DFT results

r2SCAN gives V$_{12}$WSn$_3$ (space group Pmmm) a volume of 14.9 Å³ per atom.
r2SCAN predicts that LaCu$_4$Zn (space group F$\bar{4}$3m) has a volume of 15.6 Å³ per atom.
r2SCAN gives Sc11Ni4Ga9 (space group Cmmm) a volume of 17.4 Å³ per atom.
When C4N5S3Cl3 (P21/m) is measured, the volume is 17.36 Å³/atom (293 K, diffraction). r2SCAN+rVV10 predicts that C$_4$N$_5$S$_3$Cl$_3$ (space group P2$_1$/m) has a volume of 16.6 Å³ per atom.